ScRh4Ga3 (R-3m, #166), neutral Sc monovacancy (V(Sc)), periodic cell with 32 atoms / DFT-r2SCAN / N(E) within ~0.4 eV of E_F: 0.213 states/eV per atom
Cs2PaF7 (C2/c, #15) / PET-MAD-S 1.6 (machine-learned potential) / mean atomic volume: 19 Å3/atom [measured: volume = 18.07 Å³/atom (100 K, diffraction)]